Simulation summary

compound & space group & theory & remark & result & lab value \\
\hline
BaIn4 & #139 & PBEsol & - & phonon-limited electrical resistivity at room temperature in the lowest-resistivity direction 21.96 μΩ·cm; electrical resistivity anisotropy ratio (max/min) 2.44; ρph(77 K) from Ziman's resistivity formula 6.21 μΩ·cm; relative temperature coefficient of the electron-phonon resistivity, d(ln ρ)/dT, at room temperature 0.34 % per K; Drude scattering time τ at room temperature 12.2 fs; ħω_p (PBEsol) 3.83 eV & - \\
LaYPt2Si2 & #187 & r²SCAN & - & ρ 8.91 g cm⁻³; energy above the convex hull of competing phases 33 meV atom⁻¹; cohesive energy 6.03 eV atom⁻¹; total density of states (TDOS) at EF 0.72 per eV per atom & - \\
ScPtSi & #62 & PBE & - & E_f -1.19 eV atom⁻¹ & - \\
SrPdSi3 & #107 & r²SCAN & - & E_f -0.53 eV atom⁻¹ & - \\
NaLiRe2N4 & #164 & r²SCAN & - & ρ 9.68 g cm⁻³; energy above the convex hull of competing phases 2 meV atom⁻¹ & - \\
PbB4O7 & #31 & r²SCAN & - & mean atomic volume 8.6 Å3/atom & volume = 8.58 Å³/atom (293 K, diffraction) \\
two-layer pseudowollastonite (CaSiO3) & C2/c & a learned potential, harmonic, on a structure that the potential relaxed and DFT didn't & - & lowest Γ-point optical phonon frequency from a machine-learned potential (negative if imaginary) 89 1/cm; highest Γ-point phonon frequency without LO-TO splitting (machine-learning potential) 1189 1/cm; minimum phonon frequency over cell-doubling q-points with a machine-learned interatomic potential (negative values denote imaginary frequencies) 70 1/cm; most negative phonon frequency (MLIP, 0 if no imaginary modes) 0 1/cm; highest phonon wavenumber calculated with a machine-learning force field 1200 1/cm; ⟨ωph⟩ (ML potential) 459 1/cm & - \\
Sn2GeBr6 & #12 & r2SCAN+rVV10 & without LO-TO splitting & highest-frequency Γ mode without LO–TO splitting 168 1/cm & - \\